Simulation summary

rev-vdW-DF2 gives rhombohedral GeBiSbS<sub>4</sub> (R3m) a calculated band gap of 0.0 eV.
HSE06 gives cubic BaSrFeBiO<sub>6</sub> (F-43m) (remark: not the ground state) a calculated band gap of 0.0 eV.
HSEsol gives monoclinic Ge<sub>2</sub>Sb<sub>2</sub>Se<sub>5</sub> (Cm) (biaxially strained by +1.6% in the (010) plane, cell otherwise fixed) a calculated band gap of 0.3 eV.
PBEsol predicts that hexagonal Zr<sub>2</sub>TiC (P6<sub>3</sub>/mmc) has a calculated band gap of 0.0 eV.
HSE06 predicts that orthorhombic YGa<sub>2</sub>N<sub>3</sub> (Cmcm) (fixed YSc<sub>2</sub>N<sub>3</sub> cell) has a calculated band gap of 0.7 eV.
PBEsol predicts that SiO2 (Cc) (-3.6% uniaxial strain along [010], other dimensions held) has a calculated band gap of 5.7 eV. In the lab, unstrained SiO2 (quartz, P3121) shows a band gap of 9.0 eV (approximate).
r2SCAN gives monoclinic YSc<sub>2</sub>AlN<sub>4</sub> (Cm) (-0.75% isotropic strain within the (100) plane) a calculated band gap of 0.8 eV.
rVV10 predicts that baddeleyite-type HfO<sub>2</sub> has a calculated band gap of 4.0 eV. In the lab, it shows a band gap of 6.0 eV (monoclinic, approximate).
PBE0 predicts that CsCdBr3 (P63/mmc) has a calculated band gap of 4.7 eV. In experiments on it, the optical gap is 4.1 eV (experimental value quoted from earlier work).
r2SCAN gives Co3RuSiGe (Pm) a calculated band gap of 0.0 eV.
HSE06 predicts that SiGe (P21/m) (-2% biaxial strain in the (001) plane) has a calculated band gap of 0.8 eV. In the lab, Si0.5Ge0.5 (alloy, amorphous) shows an optical gap of 1.43 eV (film, hydrogenated a-Si,Ge:H, about 50 at.% Ge, magnetron sputtered, Tauc plot).
PBE gives 2H-AlN (under uniaxial strain of -0.75% in the [11-20] direction) a calculated band gap of 4.0 eV. Experiment gives unstrained AlN (P63mc) a band gap of 6.1 eV.
r2SCAN gives K2PtCl6-type Rb<sub>2</sub>ZrCl<sub>6</sub> a calculated band gap of 4.0 eV.
r2SCAN gives tetragonal Pd<sub>2</sub>Pt<sub>3</sub> (I4/mmm) (fixed Pd<sub>2</sub>Ni<sub>3</sub> cell) a calculated band gap of 0.0 eV.
HSE06 gives ReO3-type WO<sub>3</sub> (-2% isotropic strain within the (001) plane) a calculated band gap of 1.6 eV. Measurements on unstrained WO3 (phase not stated) find a band gap of 2.8 eV (indirect, approximate).
TPSS gives tetragonal YInAl<sub>2</sub>As<sub>4</sub> (P4/mmm) a calculated band gap of 0.0 eV.